Simulation summary

Calculations on tetragonal WO3 (space group P4/ncc) with r²SCAN yield a volume of 13.5 Å³/atom. As measured, WO3 (P4/ncc) has a volume of 13.74 Å³/atom (diffraction).

Calculations on rhombohedral ordered Ta0.25Nb0.75Co2 (space group R3m, rhombohedral) (under biaxial strain of +3% in the (0001) plane) with GGA-PBEsol yield a volume of 12.7 Å³/atom.

With PET-OMat-S (machine-learned potential), we obtain for tetragonal Co2NiSi6 (space group I4/mmm, tetragonal) (under biaxial strain of +1% in the (001) plane) a volume of 13.0 Å³/atom.

With GGA-PBEsol, we obtain for rhombohedral Li5NCl2 (space group R-3m, rhombohedral) (+1.5% strain applied along the [1-100] axis) a volume of 13.4 Å³/atom.

With rigid-ion Morse (force field), we obtain for trigonal CoNi5O6 (space group P-3m1, trigonal) (under biaxial strain of -1.2% in the (0001) plane) a volume of 9.1 Å³/atom.

With GGA-PBEsol, we obtain for CoNi2Si6 (space group Immm) (+1.5% biaxial strain in the (001) plane) a volume of 13.0 Å³/atom.

Calculations on trigonal Ga2AlBN4 (space group P3m1, trigonal) with r2SCAN+rVV10 yield a volume of 9.1 Å³/atom.

Calculations on hexagonal Ti3Ni3GeSi2 (space group P-62m, hexagonal) (pressure: 12 GPa) with SevenNet-l3i5 (machine-learned potential) yield a volume of 12.6 Å³/atom.

With r2SCAN+D3(BJ), we obtain for BaNaAgSnSe4 (space group C2) (at 1 GPa) a volume of 27.7 Å³/atom.

With GGA-PBEsol, we obtain for K2HF (space group P4/mmm) a volume of 19.9 Å³/atom.

Calculations on trigonal TiNbVN3 (space group P3m1, trigonal) (under biaxial strain of +1.6% in the (11-20) plane) with CHGNet 0.3.0 (machine-learned potential) yield a volume of 10.1 Å³/atom.

With PBE+D3(BJ), we obtain for Janus PtSSe (space group P3m1) (+0.8% biaxial strain in the (0001) plane) a volume of 18.4 Å³/atom.

Calculations on B2 MgLa (space group Pm-3m, cubic) (under biaxial strain of -3% in the (001) plane) with r2SCAN+D3(BJ)-ATM yield a volume of 30.1 Å³/atom. As measured, unstrained MgLa (Pm-3m) has a volume of 31.05 Å³/atom (diffraction).

Calculations on bayerite H3AlO3 (space group P21/c) (-3% biaxial strain in the (100) plane) with MACE-MPA-0+D3(BJ) (machine-learned potential) yield a volume of 6.9 Å³/atom.

Calculations on rhombohedral AlCu (space group R-3m, rhombohedral) with GGA-PBE yield a volume of 13.8 Å³/atom. Experiment gives AlCu (C2/m) a volume of 14.03 Å³/atom (diffraction).

With r²SCAN, we obtain for rhombohedral MgSnP2 (space group R3m, rhombohedral) a volume of 25.0 Å³/atom.

With GGA-PBEsol, we obtain for cubic LaPdSn (space group F-43m, cubic) a volume of 25.9 Å³/atom.

Calculations on hexagonal ordered Si0.5Ge0.5 (space group P6_3/mmc, hexagonal) with LDA yield a volume of 17.2 Å³/atom.

With GGA-PBEsol, we obtain for hexagonal Y3CF5 (space group P-62m, hexagonal) a volume of 14.2 Å³/atom.

With PET-OMat-S (machine-learned potential), we obtain for rhombohedral ZnLa2TiO6 (space group R-3, rhombohedral) a volume of 12.6 Å³/atom. Experiment gives ZnLa2TiO6 (P21/c) a volume of 12.33 Å³/atom (diffraction).

With GGA-PBEsol, we obtain for tetragonal FeCo2PtNi4 (space group P-4m2, tetragonal) a volume of 11.2 Å³/atom.

With GGA-PBE, we obtain for trigonal Cd2Hg2S3Se (space group P3m1, trigonal) (under biaxial strain of -1% in the (10-10) plane) a volume of 27.1 Å³/atom.

Calculations on tetradymite-type Sb2SeTe2 (+2.4% strain applied along the [0001] axis) with LDA yield a volume of 29.9 Å³/atom. Measurements on unstrained Sb2SeTe2 (R-3m) find a volume of 30.32 Å³/atom (302 K, diffraction).

Calculations on orthorhombic Cs7CrAs4 (space group Pmn2_1, orthorhombic) with GGA-PBE yield a volume of 52.9 Å³/atom.